DFT results

Al3GaO6 (Cm) by DFT (PBE) -> V/N 10.0 Å³/atom
ordered Hf₀.₂₅Ti₀.₇₅O₂ (#8), Sb on the Ti site (site 3 of 3), 16.7% Sb-doped by MS2 -> total spin moment per cell 0.996 μB, maximum atom-resolved spin moment 0.249 μB
ordered Cd₀.₅Zn₀.₅S₀.₅Se₀.₅ (#156), neutral Se-site vacancy (next to 3 Cd and 1 Zn), pure-element reservoirs, 32-atom supercell by DFT (PBE) -> E_form 2.02 eV
ordered Cd₀.₅Hg₀.₅S(112̄0) slab (#160), d_slab = 8.3 Å by PET-MAD-S 1.6 (machine-learned potential) -> surface formation energy 0.33 J/m2
ordered K₀.₅Na₀.₅F(112̄0) slab (#166), d_slab = 5.2 Å by HSE06@PBE -> calculated band gap 6.52 eV
CoIr(112̄0) slab (#166), d_slab = 7.8 Å by DFT (PBE) (remark: doubtful: it includes the strain energy of another functional's geometry) -> surface formation energy 2.94 J/m2
SnSi3 (Cmcm), neutral Si-on-Sn antisite, 32-atom cell, Si-rich by PET-MAD-S 1.6 (machine-learned potential) -> E_form 0.29 eV
zinc-blende gallium phosphide by SCAN -> V/N 20.3 Å³/atom [experiment: volume 20.24 Å³/atom (diffraction)]
cupric oxide(101) slab (#131), d_slab = 10.3 Å by RPBE -> electron work function 5.33 eV [experiment: CuO (tenorite, C2/c): work function 5.3 eV]
ordered Mg₀.₅Zn₀.₅SiN₂ (#7), C on the N site (site 4 of 4), sublattice concentration 1/16 by revPBE+D3(BJ) -> calculated largest energy gap near the Fermi level 2.648 eV, calculated HOMO-LUMO energy gap ΔEHL 0.683 eV
Ga₂InAs₃ (#44) by revPBE+D3(BJ) -> calculated minimum direct energy gap 0.276 eV
boron nitride (#187), atomically thin sheet, 3-layer-thick film by r2SCAN meta-GGA -> EA 0.97 eV [experiment: BN (cubic, F-43m): electron affinity -0.3 eV]
GaAl₆BP₈ (#216) by DFT (PBEsol) -> signed birefringence (nε − nω) 0.000
Cs2O (R-3m), (11-20) surface, 8.5 Å film by DFT (PBE) -> ionization potential (IP) 2.03 eV
titanium(III) oxychloride (#59) by rev-vdW-DF2 -> D(E) averaged from about 0.2 eV below to about 0.2 eV above EF 0.526 states/eV per atom
2H-tungsten diselenide, neutral Se-site vacancy, supercell size: 24 atoms by HSE06@PBE -> calculated largest energy gap near the Fermi level 1.110 eV, calculated HOMO-LUMO energy gap ΔEHL 1.110 eV [experiment: undoped WSe2 (2H, P63/mmc): band gap 1.2 eV (bulk, indirect)]
Zn₃S₂Se(112̄0) slab (#156), d_slab = 5.8 Å by DFT-LDA -> ionization potential (IP) 6.09 eV
NbWO4 (P21/c) by HSE06 hybrid DFT -> calculated band gap 0.00 eV
InScO₃(0001) slab (#148), d_slab = 19.2 Å by DFT-LDA (remark: doubtful: it includes the strain energy of another functional's geometry) -> surface formation energy 1.46 J/m2
zinc-blende aluminum nitride(110) slab, d_slab = 7.8 Å by DFT (PBE) -> EA 3.18 eV [experiment: AlN (phase not stated): electron affinity 1.9 eV (clean surface, approximate)]
Al₄GaInN₆ (#146) by DFT-LDA -> CBM effective mass 0.25 m_0
CrWNb₂N₂ (#99) by DFT (PBE) -> D(E) averaged from about 0.2 eV below to about 0.2 eV above EF 0.327 states/eV per atom, G_Hill 166.8 GPa, polycrystalline Young's modulus (Hill) 420.8 GPa, elastic constant C11 533.3 GPa, elastic constant C12 224.6 GPa, elastic constant C13 155.5 GPa
Rh₅Ir, thin film exposing the (100) face, thickness ≈ 13 Å, indexed as {111} in the underlying cubic cell by DFT (PBE) -> D(E) averaged from about 0.2 eV below to about 0.2 eV above EF 1.428 states/eV per atom
β-silicon nitride(0001) slab, d_slab = 4.4 Å by RPBE -> calculated band gap 1.23 eV [experiment: bulk Si3N4 (amorphous): band gap 5.0 eV (approximate value)]
Co6NiRuSi16 (Fm-3m) by MACE-MPA-0 (machine-learned potential) -> G_Hill 52.93 GPa, polycrystalline Young's modulus (Hill) 144.6 GPa, maximum phonon frequency at Γ (simulation cell) 371.6 1/cm, alloy formation enthalpy from the Pm3̄m parent compounds Co₃NiSi₈ and Co₃RuSi₈ 5.419 meV/atom
PdSeS(001) slab (#14), d_slab = 5.7 Å by DFT (PBEsol) -> average distance from each atom to its closest neighbor 2.241 Å, slab thickness between the outermost nuclei 4.678 Å, minimum distance between any two atoms 2.034 Å
ordered W₀.₅Mo₀.₅O₃ (#99), neutral W-site vacancy, supercell size: 32 atoms by DFT (PBE) -> calculated largest energy gap near the Fermi level 0.976 eV, calculated HOMO-LUMO energy gap ΔEHL 0.000 eV
Mo₂W(010) slab (#65), d_slab = 13.2 Å by r²SCAN+rVV10 -> calculated band gap 0.00 eV
ordered Na₀.₅Li₀.₅NbO₃ (#146), F on the O site (site 1 of 2), sublattice concentration 1/24 by r2SCAN meta-GGA -> calculated largest energy gap near the Fermi level 3.966 eV, calculated HOMO-LUMO energy gap ΔEHL 0.315 eV
HfTa4C5 (C2/m), neutral C vacancy (next to 6 Ta), 30-atom cell by DFT (PBEsol) -> average outward relaxation of the first-neighbor shell around the defect 0.085 Å, largest displacement of a host atom 0.095 Å
fluorite-type cobalt disilicide(110) slab (#225), d_slab = 11.3 Å by PW91 (remark: doubtful: it includes the strain energy of another functional's geometry) -> surface formation energy 1.65 J/m2
Al2PAs (P-4m2), Ti substituting for Al (next to 4 P), 1 in 16 by DFT-LDA (remark: doubtful: it includes the strain energy of another functional's geometry) -> substitutional energy 1.12 eV